DFT results

crystal; symmetry; case; functional; cell volume per atom [Å³ per atom]; experimental value
Cs2BiAsO4; C2; -; PET-OMat-S+D3(BJ) (machine-learned potential); 23.3; -
CuCr2S4; P2/m; -; GGA-PBEsol; 15.7; CuCr2S4 (Fd-3m): volume 16.88 Å³/atom (diffraction)
Ga2PSb; R3m; -; SevenNet-0 (machine-learned potential); 24.9; -
B5AlN6; R3; -; PET-OMAD-S (machine-learned potential); 6.6; -
TiAu4; I4/m; -; GGA-PBE; 17.3; -
cubic CsGeBr3; Pm-3m; -; GGA-PBE; 35.1; -
tetragonal perovskite SrHfO3; -; under biaxial strain of +4.5% in the (001) plane; PET-OMat-S (machine-learned potential); 14.9; -
W2GeSi3; I41md; -; DFT-LDA; 13.6; -